Calculated properties

Calculations on Pd2Sr3Zn4 in C2/m with r2SCAN meta-GGA yield a mean Bader charge (Sr) of 1.37 e, a mean Bader charge (Pd) of -1.21 e and a mean Bader charge (Zn) of -0.42 e.
With r2SCAN meta-GGA, we obtain for AuCNiY2 in P4/mmm an elastic constant (C11) of 205 GPa, an elastic constant (C12) of 52.3 GPa, an elastic constant (C13) of 71.4 GPa, an elastic constant (C33) of 275 GPa, an elastic constant (C44) of 39.6 GPa and an elastic constant (C66) of 36.9 GPa.
Calculations on Zn2CoF6 in R3 with r²SCAN+U yield a gap slope with pressure of 17.0 meV/GPa, a computed gap slope with log volume of -1.15 eV, a computed least direct gap slope with log volume of -1.15 eV, a log moment slope with log volume of -0.01 and a hydrostatic bulk modulus of 67.9 GPa.
With r2SCAN meta-GGA, we obtain for F6PbPdRb in Imma a sizes of spin moments (with spin-orbit coupling, Pd) of 0.55 μB.
Calculations on AgCoIrO6 in P-31c with r²SCAN+U yield a plasma frequency of 1.37 eV, a rms Fermi velocity of 1.35 ×10⁵ m/s, a resistivity times mean free path of 39.1 ×10⁻¹⁶ Ω m², a lowest plasma frequency of 1.36 eV, a highest plasma frequency of 1.38 eV and a resistivity times mean free path along best axis of 38.7 ×10⁻¹⁶ Ω m².
Calculations on As4Ba4Zr in P42/nmc with r²SCAN+rVV10 yield a gap slope with pressure of -23.7 meV/GPa, a computed gap slope with log volume of 0.94 eV, a computed least direct gap slope with log volume of 0.96 eV and a hydrostatic bulk modulus of 39.7 GPa.
Calculations on CoFeSn4 in I422 with r2SCAN meta-GGA yield an electrons per atom (filled shells, Sn 5p) of 2.6 and a band centre from the Fermi level (filled shells, Sn 5p) of -3.95 eV.
Calculations on BrGaP in R-3m with r²SCAN+rVV10 yield an electron mass (in the ab plane) of 0.16 m_e.
Calculations on Ca3Ga2Si4 in C2/m with r2SCAN meta-GGA (remark: metallic, and in good metals electrons carry most of the heat) yield a bulk over shear modulus of 1.57, a longitudinal sound speed of 5.89 km/s, a transverse sound speed of 3.46 km/s, a mean sound speed of 3.83 km/s, a Debye temperature of 414 K and a minimum lattice thermal conductivity of 0.94 W/(m K).
Calculations on silver titanate in C2/c with r2SCAN meta-GGA yield a mean electron effective mass of 1.10 m_e.
With r2SCAN meta-GGA, we obtain for AuIn2Sr2 in Amm2 a computed band gap of 0.0 eV.
With r²SCAN + spin-orbit coupling, we obtain for Ge2VI6 in C2/m an orbital moments (spins along [−0.01 0 1], V) of 0.023 μB and an orbital moments (spins along b, V) of 0.018 μB.
Calculations on C22H38O6 in P1 with r²SCAN+rVV10 yield a mean Bader basin volume (C) of 8.2 Å³, a mean Bader basin volume (H) of 6.3 Å³ and a mean Bader basin volume (O) of 14.9 Å³.
With r²SCAN+rVV10, we obtain for C10H9Cl2NO3 in P-1 an electrons per atom (filled shells, N 2p) of 3.7, a band centre from the valence band top (filled shells, N 2p) of -5.50 eV, an electrons per atom (filled shells, Cl 3p) of 5.1 and a band centre from the valence band top (filled shells, Cl 3p) of -3.04 eV.
Calculations on Sr2Pb2CuFeO6 in Pmc21 with r²SCAN+U yield a gap slope with pressure of -68.1 meV/GPa, a computed gap slope with log volume of 5.19 eV, a computed least direct gap slope with log volume of 3.53 eV, a log moment slope with log volume of 0.14 and a hydrostatic bulk modulus of 76.2 GPa.
Calculations on Ba2MnO8P2 in P21/c with r²SCAN+U yield a largest spin moment within a sphere of 4.23 μB and a best other order less best altermagnet of -2.5 meV per magnetic atom.
With r2SCAN meta-GGA, we obtain for Ga5V2 in P4/mbm a volume of 15 Å³/atom. Measurements on it find a volume of 15.47 Å³/atom (diffraction).
With r2SCAN meta-GGA, we obtain for Mg2PdAu6 in C2/m a colour CIELAB (L*) of 85, a colour CIELAB (a*) of 1, a colour CIELAB (b*) of 13 and a colour CIELAB (C*) of 13.
With r²SCAN+rVV10, we obtain for Cl4RbTl3 in Cmmm an electron mass (along a) of 0.32 m_e, an electron mass (along c) of 0.33 m_e and an electron mass (along b) of 1.1 m_e.
Calculations on Ag2NiS6Ti2 in P-31m with r2SCAN meta-GGA yield a field gradient Vzz (Ag) of -1.89 ×10²¹ V/m², a field gradient's asymmetry (Ag) of 0.00, a field gradient Vzz (Ni) of -0.99 ×10²¹ V/m², a field gradient's asymmetry (Ni) of 0.00, a quadrupole coupling size (Ni) of 3.89 MHz and a highest NQR line (Ni) of 1.94 MHz.
Calculations on AgAuIn2Pd2Zr2 in P-4m2 with r2SCAN meta-GGA yield a bulk modulus of 138 GPa.
Calculations on erbium cobaltite in Pnma with r²SCAN+U yield an electron mass (along c) of 0.99 m_e, an electron mass (along a) of 0.99 m_e and an electron mass (along b) of 17 m_e.
Calculations on CsReO2Cl4 in P21/c with r2SCAN meta-GGA yield an electrons per atom (filled shells, Cs 5p) of 6.0, a band centre from the valence band top (filled shells, Cs 5p) of -5.88 eV, an electrons per atom (filled shells, Re 5d) of 4.1, a band centre from the valence band top (filled shells, Re 5d) of -4.95 eV, an electrons per atom (filled shells, O 2p) of 4.4 and a band centre from the valence band top (filled shells, O 2p) of -3.58 eV.
Calculations on As3C3Ti4V2 in C2/c with r2SCAN meta-GGA yield a nearest neighbours (V–C) of 2.09 Å, a nearest neighbours (Ti–C) of 2.16 Å and a nearest neighbours (Ti–As) of 2.57 Å.